Sc4GeSe3 in P2/c was studied in BEEF-vdW (remark: doubtful: it includes the strain energy of another functional's geometry), where its formation enthalpy equals -1.4 eV/atom. Experimentally, N2 (Pa-3) has an optical gap of 8.5 eV (film, 6 K, VUV absorption). Within GAM, elemental nitrogen (N) in P-1 (+1.5% uniaxial strain along [010], other dimensions held) is found to have a calculated Eg of 6.7 eV. Within r2SCAN+D3(BJ), potassium tetratitanate (K2Ti4O9) in C2/m (at 12 GPa) (remark: doubtful) is found to have an electron effective mass of 2.43 m0. Sc3Au2Zn2In2 in Cm was studied in PBEsol, where its electronic density of states near the Fermi level (within about 0.2 eV) equals 0.647 states/eV per atom, its isotropic shear modulus μ (Hill approximation) equals 44.86 GPa, its Hill-averaged Young's modulus equals 116.2 GPa, its Hill-averaged Poisson ratio equals 0.295, its longitudinal sound speed in the polycrystalline material equals 4.205 km s⁻¹ and its transverse elastic wave velocity in the polycrystal equals 2.267 km s⁻¹. Within rev-vdW-DF2, AgAuS2 in C2/m (+0.75% biaxial strain in the (010) plane) is found to have a spectral reflectance at 589 nm of 45.89 %, a refractive index at 589 nm of 2.682, an imaginary refractive index (589 nm) of 2.504, a refractive index at 193 nm of 1.504 and an imaginary refractive index (193 nm) of 1.892. Within PBEsol, In3AsS3 in Cm is found to have an average volume per atom of 27 Å^3/atom. Within HSE06, Ti5Ru4Al in P4/mmm is found to have a formation enthalpy of -0.9 eV/atom. Within PBEsol+SOC, NbCo2 in P63/mmc is found to have an electronic density of states near the Fermi level (within about 0.4 eV) of 1.474 states/eV per atom, a maximum local spin moment of 0.527 μ_B and a largest orbital moment magnitude on any atom of 0.037 μ_B. Within HISS, double perovskite strontium aluminum niobate is found to have a calculated Eg^dir of 5.436 eV. Within r2SCAN, In6PAs5 in C222 is found to have a unit-cell edge length a of 6.075 Å, a lattice parameter b of 18.22 Å, a c lattice constant of 6.076 Å, a volumetric mass density of 5.405 g/cm^3, a mean distance to the closest neighbouring atom of 2.613 Å and a shortest bond length from In to its first coordination sphere of 2.577 Å. Zr2Mo3Ni in R-3m was studied in PBEsol, where its formation enthalpy equals -0.2 eV/atom. Pb2LaNbO6 in C2/m was studied in r2SCAN, where its electron effective mass equals 0.38 m0.